Computed values

compound, space group, experiment, theory, result
PdPbO2, Imma, volume 15.05 Å³/atom (diffraction), r²SCAN, volume 15.2 Å³/atom
tavorite-type LiNiSO4F, -, -, r2SCAN+U and HSE06, maximum polar LO phonon wavenumber 1245 cm^-1